Calculated properties

* MnP-type platinum silicide, uniaxial strain ∥ [001]: -1.6%: DFT-PBE density of states within about 0.2 eV of the Fermi level 0.238 states/eV per atom, energy relative to the unstrained cell 2.251 meV/atom, uniaxial stress, positive in tension -2.923 GPa
* PtSnS (P2₁3): HSE06@PBE calculated smallest direct gap 1.295 eV
* AlBNSb (P3m1): rev-vdW-DF2 (remark: without LO-TO splitting) top optical phonon 831 cm-1
* ErCo₄As₁₂ (Im3̄): DFT-PBE energy of formation -0.35 eV/atom
* Al₆P₃AsSb₂ (Pm): r2SCAN0 calculated smallest direct gap 2.223 eV
* titanium trialuminide (P4/mmm): DFT-PBEsol density 3.313 g/cm³, mean distance to the nearest neighbour 2.776 Å, lattice constant a 2.776 Å, lattice constant c 8.381 Å, mean distance from the Ti site to its 12 nearest neighbours 2.806 Å; vs experiment: TiAl3 (I4/mmm): density 3.35 g/cm³
* triphylite (LFP), uniaxial strain ∥ [100]: +1.5%: DFT-PBEsol (remark: not the ground state) volume 10.3 Å³/atom; vs experiment: unstrained LiFePO4 (Pnma): volume 10.41 Å³/atom (293 K, diffraction)
* TaSiC₂ (Pm), uniaxial [001] strain of -2.25%, laterally clamped: CHGNet 0.3.0 (machine-learned potential) energy relative to the unstrained cell 4.019 meV/atom, uniaxial stress, positive in tension -4.552 GPa